1. monoclinic NaOsB2O6 (#4): r²SCAN density 4.70 g cm⁻³, E_hull (compound itself excluded from the hull) 32 meV per atom, cohesive energy of the solid 5.86 eV atom⁻¹
2. WBrCl2 (C2/c): r2SCAN+U+rVV10 largest site-resolved magnetic moment 1.91 μB, J_s 0.00 T, energy change from FM to the most stable non-FM ordering -5 meV per magnetic atom
3. orthorhombic SrNb2O6 (#25): r²SCAN computed smallest direct gap 2.87 eV; vs experiment: SrNb2O6 (P21/c): band gap = 4.18 eV (powder, UV-vis diffuse reflectance absorption edge)
4. monoclinic HfGa4 (#12), ISPIN = 1: PBE density 8.66 g cm⁻³, cohesive energy of the solid 3.65 eV atom⁻¹, density of states at the Fermi level 0.32 per eV per atom